Simulation summary

## HfZrSeS5 (Pm)
DFT-LDA results
hole effective mass (harmonic mean over directions): 0.613 m0

## WMoTl2CaO8 (No. 160)
DFT (PBEsol) results
hole effective mass (harmonic mean over directions): 1.181 m0

## C10H12P2 (P-1)
rVV10 results
formation enthalpy: -0.1 eV atom⁻¹

## SnNiTmLi (No. 216)
PET-OMat-S (machine-learned potential) results
remark: without LO-TO splitting
highest optical phonon frequency at Γ: 367 cm⁻¹

## sodium octafluorotantalate (No. 15), 4 GPa
GW (G0W0@PBE) results
theoretical bandgap: 9.3 eV

## TlCs2Cl5 (No. 107)
LAK results
atomic volume: 36 Å^3/atom
measured: TlCs2Cl5 (Pnma): volume 32.49 Å³/atom (diffraction)

## dinickel nitride (No. 136)
DFT (PBEsol) results
atomic volume: 9 Å^3/atom

## skutterudite Ru4EuSb12
DFT (PBEsol) results
formation enthalpy: -0.3 eV atom⁻¹

## SnLiNO (No. 59)
PET-OMAD-S (machine-learned potential) results
lowest zone-centre optic mode frequency (negative when imaginary): 113.0 cm⁻¹

## ordered IrIn0.2Al0.8 (No. 123)
HSE06 hybrid DFT results
elastic tensor component C33: 360.1 GPa
elastic tensor component C44: 105.6 GPa
ν_VRH: 0.287
polycrystalline P-wave velocity: 5.290 km/s
v_t (polycrystal): 2.890 km/s
Debye characteristic temperature from elastic data: 398.1 K

## GaIn5P6 (No. 156)
r2SCAN meta-GGA results
atomic volume: 25 Å^3/atom

## Ti2WNbTe8 (No. 25)
r2SCAN+rVV10 results
formation enthalpy: -0.5 eV atom⁻¹

## NbMoSi (Pnma), at 10 GPa
r2SCAN meta-GGA results
atomic volume: 15 Å^3/atom

## MnTiAs (No. 189)
PET-OMat-S (machine-learned potential) results
atomic volume: 14 Å^3/atom

## Sr2IrPt3In4 (P-4m2)
GAM results
near-Fermi-level density of states (DOS, window half-width ≈ 0.2 eV): 0.507 states/eV per atom

## Tl2RuCl2Br4 (C2/m), -2.25% biaxial strain in the (010) plane
SOGGA results
theoretical bandgap: 0.0 eV

## ZrSSe (No. 186), lattice parameters set to SnSSe values
r2SCAN+rVV10 results
elastic tensor component C13: 9.50 GPa
elastic tensor component C33: 36.94 GPa
elastic tensor component C44: 7.56 GPa
ν_VRH: 0.247

## pyrochlore Pt2Lu2O7
mTASK results
median energy of optical excitations: 6.172 eV

## MnFeSn (Pnma)
PBEsol+DMFT results
max. long-lived d moment (PM state): 3.271 μ_B
maximum equal-time d-shell moment: 3.474 μ_B

## C20H10N4S2 (No. 2)
DFT-LDA results
theoretical bandgap: 0.6 eV

## Pd2Si (P-62m), -3% biaxial strain in the (11-20) plane
AM05 results
near-Fermi-level density of states (DOS, window half-width ≈ 0.2 eV): 0.201 states/eV per atom

## ZnBeSe2 (No. 8), ε = +1.6% along [010], all other strain components zero
DFT (PBEsol) results
conduction-band effective mass: 0.16 m0

## ReSTe (No. 186)
r2SCAN+D3(BJ) results
atomic volume: 21 Å^3/atom
measured: ReSTe (F-43m): volume 21.19 Å³/atom (diffraction)

## CuMn4V5 (No. 123), 9 GPa
r2SCAN meta-GGA results
a: 2.838 angstrom
length of lattice vector c: 14.20 angstrom
mass per unit volume: 7.807 g cm⁻³
average distance from each atom to its closest neighbor: 2.444 angstrom
shortest center-to-vertex distance in the Cu coordination polyhedron: 2.514 angstrom
first-shell Cu bond distance (max.): 2.862 angstrom